DFT results

Crystal	Space group	Functional	Volume [Å³ per atom]	experiment
Y4AlO6(AsO4)	Cc	r²SCAN	14	-
CsGaTe2	I-42d	r2SCAN+rVV10	39	CsGaTe2 (C2/c): volume = 38.40 Å³/atom (diffraction)
Co2(SeO3)(TeO3)	R-3	r2SCAN+U+rVV10	14	-
Hf3ZrC3N	R3m	r²SCAN	12	-